| Compound | Symmetry | Case | Theory | Remark | Result | lab value |
|---|---|---|---|---|---|---|
| CoAuCu4Sn6 | P-3m1 | at 20 GPa | r2SCAN | - | change in cell volume -13.31 % | - |
| La4Ag3Au | P4/mmm | 1 GPa | PBEsol | - | mean density of states in a window of roughly ±0.2 eV centred on E_F 1.074 states/eV per atom | - |
| Ag6Cu | R-3 | - | GFN1-xTB (tight binding) | - | elastic stiffness c44 16.09 GPa; polycrystalline Poisson's ratio ν (Hill average) 0.419; longitudinal acoustic velocity (polycrystalline average) 3.801 km/s; polycrystalline transverse sound velocity 1.417 km/s; elastic-constant Debye temperature T_D 181.8 K | - |
| InSnO3 | P-31m | (0001) in-plane biaxial strain of -0.8% | r2SCAN+rVV10 | - | mean atomic volume 16.9 Å3/atom | - |
| Hf3CdC2 | P63/mmc | +1.6% biaxial strain in the (11-20) plane | r2SCAN | - | strain along the (11-20) plane normal -0.719 % | - |
| La3RuSi | Pm-3m | - | r2SCAN | - | polycrystalline Poisson's ratio ν (Hill average) 0.298; longitudinal acoustic velocity (polycrystalline average) 4.025 km/s; polycrystalline transverse sound velocity 2.159 km/s; elastic-constant Debye temperature T_D 228.7 K | - |
| Ag3AuSe2 | R32 | - | SevenNet-l3i5 (machine-learned potential) | - | wavenumber of the lowest-lying optical phonon at the Brillouin zone centre (negative if imaginary) 32.85 cm^-1 | - |
| CrRuIrGa | R3m | +2% strain applied along the [1-100] axis | r2SCAN | doubtful: the result may have an error that comes from the set-up or the analysis | largest on-site spin moment 2.430 Bohr magnetons | - |
| A15 Nb3Ge | Pm-3n | (111) in-plane biaxial strain of -1.5% | r2SCAN | - | calculated band gap 0.00 eV | unstrained Nb3Ge (A15, Pm-3n): band gap 0 eV (a metal, no gap) |
| MgGa2SnO6 | R3 | - | rSCAN | - | orientationally averaged effective hole mass (harmonic average) 1.663 m0 | - |
| Pb2ScTaO6 | Pmm2 | fixed Pb2FeTaO6 cell | HSE06 | - | calculated band gap 3.58 eV | - |
| Ti2NbVSi4 | Pmmm | (010) in-plane biaxial strain of -3% | r2SCAN | doubtful | energy relative to the unstrained structure 32.18 meV per atom | - |
| gamma-SeO2 | Pmc21 | -3% biaxial strain in the (001) plane | r2SCAN+D3(BJ) | - | orientationally averaged effective hole mass (harmonic average) 2.359 m0; energy relative to the unstrained structure 8.932 meV per atom; average in-plane stress (tensile positive) -3.337 GPa | - |
| Ta5Pd2 | I4/mmm | +2.4% strain applied along the [100] axis | PET-MAD-S 1.6 (machine-learned potential) | - | mean atomic volume 17.2 Å3/atom | - |
| In2S3 | R-3c | +1.5% uniaxial strain along [0001], other dimensions held | r2SCANh | - | calculated minimum vertical band gap 1.718 eV | unstrained In2S3 (β, I41/amd): smallest direct gap 2.0 eV (300 K, optical) |
| HgAlNO | Pmma | - | MACE-MPA-0 (machine-learned potential) | - | bulk modulus K 86 GPa | - |
| CrBr2 | C2/m | - | rVV10 | - | mean atomic volume 26.8 Å3/atom | - |
| CdHgZn2Te4 | Pm | - | HSE06 | - | calculated band gap 1.26 eV | - |
| Cu3As | Pm-3n | - | PBEsol | - | ρ_calc 8.630 g/cm³; average nearest-neighbor distance 2.407 Å; a-axis length 4.675 Å; average of the 14 shortest interatomic distances from the Cu site 2.717 Å | Cu3As (hexagonal): density 8 g/cm³ |
| MnCr3Ga4 | P4/mmm | - | rMS-RPBEl | - | magnetic moment per atom 1.26 μ_B/atom | - |
| YZnSb | P6_3/mmc | - | PBEsol | - | E_form -0.60 eV per atom | - |
| Ni5Pd | P4/mmm | - | PET-OMat-S (machine-learned potential) | - | bulk modulus K 195 GPa | - |
| Sr2LaRuO6 | P-1 | - | HLE17 | doubtful: the run may have ended in a false, metastable or unconverged electronic or spin state | largest on-site spin moment 1.004 Bohr magnetons | - |
| CH7P7O4 | Pc | - | r2SCAN+D3(BJ)-ATM | - | calculated band gap 1.36 eV | - |
| Sn13C | I-4m2 | - | PBEsol | - | E_form 0.26 eV per atom | - |
| BaHgSb2 | P4/nmm | - | LDA | doubtful: it includes the strain energy of another functional's geometry | E_form -0.57 eV per atom | - |
| Ta2W2Co | I4/mmm | - | optB88-vdW | not the ground state | magnetic moment per atom 0.09 μ_B/atom | - |
| CaInF6 | Fm-3m | - | PBEsol | doubtful: the average over energy may be far from the value at the Fermi level itself, and can even change the other way | mean density of states in a window of roughly ±0.2 eV centred on E_F 1.689 states/eV per atom | - |
| A15 Cr3Ir | - | (001) in-plane biaxial strain of +3% | PBEsol | - | mean atomic volume 12.6 Å3/atom | unstrained Cr3Ir (Pm-3n): volume 12.85 Å³/atom (diffraction) |
| Mg3La3Pt2Ag | P-62m | - | PET-OMat-S (machine-learned potential) | - | shear modulus (VRH average) 20.86 GPa; VRH Young's modulus 55.94 GPa; elastic stiffness c11 80.26 GPa; elastic stiffness c12 40.59 GPa; elastic stiffness c13 51.17 GPa; elastic stiffness c33 82.21 GPa | - |
| ZrPd6Bi | P4/mmm | - | r2SCAN | - | ρ_calc 11.68 g/cm³; average nearest-neighbor distance 2.817 Å; a-axis length 4.048 Å; c-axis length 8.147 Å; average of the 12 shortest interatomic distances from the Zr site 2.822 Å | - |
| RbKMg2BiSb | Amm2 | - | B1WC | - | calculated band gap 1.41 eV | - |